Calculated properties

When TiAl3-type VPt3 is calculated with r2SCAN, the net magnetic moment is 0.0 μB/atom. Measurements on it find a saturation moment per atom of 0.025 μB (4.2 K, high-field magnetization to 150 kOe).

We ran r2SCAN on Li4TaNb3O12 (R3) and found that its field gradient Vzz (Ta) is 8.50 ×10²¹ V/m², its field gradient's asymmetry (Ta) is 0.00, its quadrupole coupling size (Ta) is 652 MHz and its highest NQR line (Ta) is 140 MHz.